DFT results

When TaTe2 (C2/m) is measured, a = 14.76, b = 3.63, c = 9.32 Å (X-ray diffraction at room temperature, on the paper's own axes) and the density is 9.4 g/cm³. At the PBE+D3(BJ) level, 1T'-TaTe₂ shows a cell length a of 14.49 Å, a lattice parameter b of 3.605 Å, a c-axis length of 9.248 Å, a crystal density of 9.576 g cm⁻³, a mean nearest-neighbour (NN) spacing of 2.739 Å and an angle between the a and c axes of the conventional cell of 110.1 degrees.
According to DFT-PBE, CaFeSn₂O₆ (Amm2) (pressure: 8 GPa) has a cell length a of 3.970 Å, a lattice parameter b of 8.006 Å, a c-axis length of 7.697 Å, a crystal density of 5.829 g cm⁻³, a mean nearest-neighbour (NN) spacing of 2.086 Å and a mean distance d_avg of the 8 nearest atoms from the Fe site of 2.518 Å.
At the PET-OMat-S+D3(BJ) (machine-learned potential) level, willemite-II Si3N4 (I-43d) shows an energy difference ΔE with respect to the P31c phase of 71.42 meV per atom.
At the rev-vdW-DF2 level, PdMoTe₄ (P3̄m1) shows a cell length a of 3.831 Å, a c-axis length of 11.95 Å, a crystal density of 7.792 g cm⁻³, a mean nearest-neighbour (NN) spacing of 2.726 Å, a shortest Mo nearest-neighbour distance of 2.777 Å and a d_max from Mo to its first coordination shell of 2.777 Å.
At the optB86b-vdW level, Ir₂PtPdSi₄ (Pm) shows a density of states N(E) averaged over approximately E_F ± 0.2 eV of 0.172 states/eV per atom.
At the PET-MAD-S 1.6 (machine-learned potential) level, Hf₄TiN₅ (I4/mmm) shows a Voigt–Reuss–Hill shear modulus of 131.5 GPa, a Hill-averaged Young's modulus of 331.3 GPa, a second-order elastic constant C11 of 402.3 GPa, a second-order elastic constant C12 of 206.3 GPa, a second-order elastic constant C13 of 96.52 GPa and a second-order elastic constant C33 of 469.2 GPa.
According to revTPSS, TaSbO₅ (Pmmm) has an electron effective mass of 0.40 m_0.
According to MACE-MPA-0 (machine-learned potential), Ag₃Zn₃SnGe (Pm) has a formation energy of 0.07 eV per atom.